DFT results

Ir23 La10 (space group P-3m1, No. 164); DFT-r2SCAN; K_0 187 GPa
sulphur hexafluoride (SF6) (space group P-3m1, No. 164), (11-21) slab; r²SCAN+rVV10; surface formation energy 0.12 J/m^2
Pd1 Re3 Ti4 (space group P4/mmm, No. 123), (111) slab; DFT-r2SCAN; surface formation energy 2.94 J/m^2
K1 O3 Rb1 Sn2 (space group R-3m, No. 166), (0001) slab; DFT-r2SCAN; ionisation energy 2.76 eV
Cl1 Cu1 S5 Zn5 (space group Pmc21, No. 26); r²SCAN+rVV10; mean atomic volume 19.4 A^3/atom
magnesium cyanamide (MgCN2) (space group R-3m, No. 166), B on the C site; the study of a defect (r²SCAN+rVV10, along one configuration coordinate); room-temperature linewidth of the acceptor emission band 0.59 eV; total Huang-Rhys (HR) factor of the defect centre 12.6
zinc-blende cadmium(II) sulfide; DFT-HSE06; mean atomic volume 25.5 A^3/atom [observed: volume = 24.81 Å³/atom (diffraction)]
Br2 Cs2 F4 Te1 (space group P-1, No. 2); DFT-r2SCAN; self-trapped hole (STH) binding energy 0.97 eV; depth of the hole polaron level 2.35 eV
Cs1 Cu3 O4 (space group P4/mmm, No. 123); r²SCAN+U+rVV10; mean atomic volume 17.5 A^3/atom
Ba6 O2 Sn1 Zn1 (space group Pmma, No. 51), (010) slab; DFT-r2SCAN; r²SCAN adsorption energy E_ads of molecularly adsorbed NH3 -0.55 eV
B4 Co4 Zn1 (space group Immm, No. 71); DFT-r2SCAN; K_0 224 GPa
ordered In0.5Ga0.5Te (space group P2/m, No. 10); r²SCAN+rVV10; crystal density 5.35 g/cc; energy relative to competing phases 21 meV/atom; cohesive energy E_c 3.06 eV/atom
O9 Rb2 Si4 (space group P63/m, No. 176); G0W0 with the Bethe-Salpeter equation (from r²SCAN) (remark: estimated for the indirect exciton, with the direct one at 7.85 eV); theoretical optical band gap (G0W0-BSE) 7.46 eV
Ba1 La2 Se5 Zn1 (space group P21/c, No. 14); r²SCAN+rVV10; total magnetic moment per atom 0.00 μ_B/atom
magnesium silicon nitride (MgSiN2) (space group R-3m, No. 166); DFT-r2SCAN; crystal density 3.98 g/cc; energy relative to competing phases 291 meV/atom; cohesive energy E_c 5.07 eV/atom [observed: MgSiN2 (Pna21): density = 3.12 g/cm³ (X-ray density, X-ray powder diffraction)]
Mn2TiO6 (space group P42/mnm); DFT-r2SCAN; ΔH_f -2.43 eV/atom
Ba2 Pd1 Rh1 (space group R-3m, No. 166); DFT-r2SCAN; ΔH_f -0.28 eV/atom
Ag11 Mo1 O16 P4 (space group I-4, No. 82); DFT-r2SCAN; crystal density 6.29 g/cc; energy relative to competing phases 181 meV/atom; cohesive energy E_c 4.21 eV/atom; N(E_F) 0.07 per eV per atom
O9 Rb1 Y3 Zr2 (space group P21/m, No. 11); DFT-PBEsol; K_0 126 GPa
ordered Hg0.5Cd0.5O (space group R-3m, No. 166); NEVPT2; Ni²⁺ ³A_2 → ³T_2 transition energy 0.97 eV; Ni²⁺ ³T_1(F) absorption band energy 1.64 eV; ligand-field excitation energy to the ³T_1(P) state of nickel(II) 3.27 eV
ordered Hf0.25Ti0.75N (space group P63/mmc, No. 194); DFT-r2SCAN; ΔH_f -1.90 eV/atom
Ba3 Cu4 Si2 (space group Cmmm, No. 65), (131) slab; DFT-r2SCAN; surface formation energy 0.57 J/m^2
Al1 Na1 S2 (space group R-3m, No. 166); r²SCAN+rVV10; closest approach in energy of the next band to the lowest conduction band in the vicinity of the CBM 1.84 eV; effective electron mass m_n* in the direction of lowest mass 0.34 mₑ; electron effective mass in the heaviest direction 0.88 mₑ; abs(E_c↑ − E_c↓) 0.00 eV; vertical energy gap from the conduction band edge to the next band up 2.00 eV; smallest energy separation to the next band among states near the valence band maximum 0.00 eV
Hf1 Ho2 Os2 Re6 Sc1 (space group P3m1, No. 156); DFT-PBEsol; modulus of rigidity 71 GPa; E 193 GPa
Cu2 Ra1 S4 Ti1 (space group P2221, No. 17); r²SCAN+rVV10; ΔH_f -1.34 eV/atom
Ag1 Ga1 Hg2 S4 (space group I-42m, No. 121); DFT-r2SCAN; mean atomic volume 23.7 A^3/atom
F16 Ge3 Mo1 O2 Te3 (space group P1, No. 1); DFT-HSE06; theoretical E_g 2.70 eV
F2 Mo2 O5 (space group P1, No. 1); r²SCAN+U+rVV10; crystal density 4.09 g/cc; energy relative to competing phases 53 meV/atom
As1 Ir1 S1 (space group Pmn21, No. 31), elements: metals; DFT-r2SCAN; lowest antisite pair formation energy 4.98 eV
hafnium dioxide (HfO2) (space group Pca21, No. 29); DFT-HSE06; theoretical min. direct gap 6.33 eV; theoretical electronic band gap E_g with SOC included 6.05 eV [observed: HfO2 (monoclinic, P21/c): smallest direct gap = 5.61 eV (powder, 300 K, diffuse reflectance), band gap = 6.0 eV (approximate)]
O6 Po1 Sr3 (space group P21/c, No. 14); DFT-r2SCAN; modulus of rigidity 49 GPa; E 127 GPa
dimolybdenum nitride (Mo2N) (space group Cmcm, No. 63); DFT-r2SCAN; crystal density 9.50 g/cc; cohesive energy E_c 5.70 eV/atom; N(E_F) 0.584 per eV per atom [observed: Mo2N (phase not stated): density = 9.46 g/cm³]